When triclinic Zn5CdW2N8 (space group P1, no. 1) is calculated with DFT-r2SCAN, the calculated bandgap energy is 2.63 eV. We ran HSE06@PBE on MgGeCSe (space group Pmm2) and found that its calculated bandgap energy is 0.91 eV. When cubic magnesium telluride (space group Fm-3m, no. 225) is calculated with PBEsol+D3(BJ), the calculated bandgap energy is 0.43 eV. Experimentally, MgTe (F-43m) has a band gap of 3.6 eV. When orthorhombic ordered InP0.4Sb0.6 (space group Imm2, no. 44) is calculated with DFT-PBEsol, the calculated bandgap energy is 0.00 eV. We ran DFT-PBEsol on the tetragonal RhCo4 (110) surface (space group I4/m, no. 87) (film 11.9 angstroms in thickness) and found that its calculated bandgap energy is 0.00 eV. When the rhombohedral InGaO3 (0001) surface (space group R-3, no. 148) (film 9.4 angstroms in thickness) is calculated with HSE06@PBE, the calculated bandgap energy is 3.48 eV. As measured, bulk InGaO3 (β-Ga2O3 type, C2/m) has a band gap of 3.3 eV (approximate). When a sheet of ScSbSe2Te (space group R3m) (1 layer) is calculated with DFT-HSE06, the calculated bandgap energy is 1.02 eV. When a (110)-oriented film of CuInAl (thickness ≈ 9 Å, Tl substituted for the outermost In) is calculated with DFT-PBE, the calculated bandgap energy is 0.00 eV. When tetragonal Nb3C2 (space group P4/mbm, no. 127) is calculated with DFT-PBEsol, the calculated bandgap energy is 0.00 eV. When Mg5AgAuZn5 (space group Pm) is calculated with DFT-PBEsol, the calculated bandgap energy is 0.00 eV. When the monoclinic IrPtSi2 (001) surface (space group P21/m, no. 11) (film 6.0 angstroms in thickness) is calculated with DFT-PBEsol, the calculated bandgap energy is 0.00 eV. We ran HSE06@PBE on a (11-20)-oriented surface of rosiaite (lead metaantimonate) (film 8.1 angstroms in thickness) and found that its calculated bandgap energy is 3.50 eV. Measurements on bulk PbSb2O6 (P-31m) find a band gap of 3.54 eV (powder, UV-vis diffuse reflectance). We ran HSE06@PBE on LuF3 (space group P-3m1) and found that its calculated bandgap energy is 9.85 eV. When a sheet of Bi4Sb2Se6Te3 is calculated with DFT-HSE06, the calculated bandgap energy is 1.32 eV. We ran DFT-PBEsol on the rhombohedral InGaMgO4 (11-20) surface (space group R3m, no. 160) (film 8.4 angstroms in thickness) and found that its calculated bandgap energy is 1.79 eV. When rhombohedral gallium(III) fluoride is calculated with WC, the calculated bandgap energy is 4.57 eV. As measured, it has a band gap of 9.6 eV (rhombohedral).